First-principles data

| Crystal | Space group | Case | Functional | Remark | Result | experiment |
|---|---|---|---|---|---|---|
| Ca3Pd2 | Immm | - | HSE06 | - | electronic density of states near the Fermi level (within about 0.2 eV) 0.395 states/eV per atom | - |
| L12 CrPt3 | Pm-3m | +0.75% (110) biaxial strain | HSE06 | - | cell volume per atom 15 Å³ per atom | unstrained CrPt3 (Pm-3m): volume = 14.52 Å³/atom (diffraction) |
| Sc3In3GaN7 | R3m | - | HSE06 | doubtful: it includes the strain energy of another functional's geometry | formation energy -0.8 eV/atom | - |
| CeSnO4 | P4/mmm | -3% (001) biaxial strain | PBEsol | - | energy difference ΔE with respect to the unstrained lattice 32.30 meV atom⁻¹; avg. in-plane stress (+ = tension) -14.35 GPa | - |
| MgHg3SSe2Te | Cm | +2.4% (100) biaxial strain | r2SCAN | - | energy difference ΔE with respect to the unstrained lattice 8.270 meV atom⁻¹; avg. in-plane stress (+ = tension) 1.872 GPa | - |
| Mg2Hg2SSe3 | P3m1 | -2% (10-10) biaxial strain | HSE06 | - | frequency of the lowest Γ-point optical mode (negative values denote imaginary frequencies) 20.42 cm⁻¹ | - |
| K2YBiS4 | P2/m | - | PBEsol | - | static dielectric constant 18 | - |
| RbLiZnF6 | P312 | uniaxial strain ε = -1.5% along [0001] | LDA | - | cell volume per atom 14 Å³ per atom | - |
| BaScAu2Ga2 | P-3m1 | - | HSE06 | - | electronic density of states near the Fermi level (within about 0.2 eV) 0.404 states/eV per atom; Voigt–Reuss–Hill shear modulus 31.63 GPa; VRH Young's modulus 82.17 GPa; single-crystal elastic constant C11 149.4 GPa; single-crystal elastic constant C12 68.61 GPa; single-crystal elastic constant C13 23.37 GPa | - |
| SrRu2Si2 | I4/mmm | - | PET-OMat-S (machine-learned potential) | - | Γ-point frequency of the computational cell's topmost phonon branch 393.8 cm⁻¹ | - |
| Li2CaPbBr6 | R3 | - | TASK | - | directional harmonic mean hole mass ⟨1/m_h*⟩⁻¹ 2.139 mₑ | - |
| Au2HgTe2 | Pmmn | - | r2SCAN | without LO-TO splitting | highest optical phonon frequency at Γ 144 cm⁻¹ | - |
| NiF3 | Pm-3m | - | optB88-vdW | - | frequency of the lowest Γ-point optical mode (negative values denote imaginary frequencies) -57.37 cm⁻¹ | - |
| AgCuIn2Te4 | I-42m | -1% (001) biaxial strain | LDA | - | cell volume per atom 30 Å³ per atom | - |
| HfCuZn2 | F-43m | - | r2SCAN | - | electron-phonon coupling strength λ 0.418; electronic MFP λ_e (T = 300 K) 7.254 nm | - |
| K2LiScI5Br | Cm | - | r2SCAN | - | formation energy -1.7 eV/atom | - |
| Mg2SiO4 | Cmc2_1 | +1.2% (001) biaxial strain | rigid-ion Morse (force field) | - | cell volume per atom 9 Å³ per atom | unstrained Mg2SiO4 (Pnma): volume = 10.37 Å³/atom (295 K, diffraction) |
| MgZn5S5Se | Cm | - | r2SCAN | - | electron effective mass m* 0.19 mₑ | - |
| Cu2SnSiO6 | Pmm2 | +2.25% shear strain between [100] and [010] | HSE06 | not the ground state | mean nearest-neighbor separation 1.816 angstrom; minimum first-shell distance around Si 1.623 angstrom; d_max from Si to its first coordination shell 1.682 angstrom | - |
| HfV2C2 | R-3m | - | r2SCAN-L | - | electronic density of states near the Fermi level (within about 0.2 eV) 0.424 states/eV per atom | - |
| CsRbTeSe | P3m1 | - | N12-SX | - | electron effective mass m* 0.35 mₑ | - |
| LiBeP | P6_3/mmc | - | TPSS | - | formation energy -0.1 eV/atom | - |
| InAl3N2As2 | P3m1 | ε_biax = +1% in the (11-20) plane, all other strains zero | vdW-DF2 | - | electronic density of states near the Fermi level (within about 0.2 eV) 0.092 states/eV per atom; energy difference ΔE with respect to the unstrained lattice 1.956 meV atom⁻¹; avg. in-plane stress (+ = tension) 1.682 GPa | - |
| Ni6Ge2Si | P-62m | +2% biaxial strain in the (0001) plane, other dimensions held | PBEsol | - | electronic density of states near the Fermi level (within about 0.2 eV) 0.362 states/eV per atom; energy difference ΔE with respect to the unstrained lattice 12.66 meV atom⁻¹; avg. in-plane stress (+ = tension) 8.389 GPa | - |
| LiAuO2 | Cmcm | - | r2SCAN | - | cell volume per atom 13 Å³ per atom | - |
| KCa2TaO5 | Immm | - | r2SCAN | doubtful | directional harmonic mean hole mass ⟨1/m_h*⟩⁻¹ 2.036 mₑ | - |
| Ga2AlN3 | I-4m2 | -2.25% (110) biaxial strain | LDA | - | energy difference ΔE with respect to the unstrained lattice 10.29 meV atom⁻¹; avg. in-plane stress (+ = tension) -6.649 GPa | - |
| Zn2GeTe4 | I-42m | uniaxial strain ε = -1.5% along [100] | MACE-MPA-0+D3(BJ) (machine-learned potential) | without LO-TO splitting | highest optical phonon frequency at Γ 212 cm⁻¹ | - |
| TiGaB | P-6m2 | +0.5% (0001) biaxial strain | PBEsol | without LO-TO splitting | highest optical phonon frequency at Γ 627 cm⁻¹ | - |
| MoPt2Ni2 | C2/m | - | r2SCAN | without LO-TO splitting | highest optical phonon frequency at Γ 217 cm⁻¹ | - |
| anti-ThCr2Si2-type Gd2BiO2 | - | -1% (001) biaxial strain | r2SCAN | - | calculated E_gap 0.0 eV | - |
| Li2SnN2 | P-3m1 | - | r2SCAN | - | average lattice thermal conductivity at 300 K 12.06 W/mK; phonon thermal conductivity κ_ph in the plane normal to c at 300 K 14.49 W/mK; lattice thermal conductivity in the c direction at 300 K 7.213 W/mK; average lattice thermal conductivity of the isotopically pure crystal at 300 K 12.48 W/mK | - |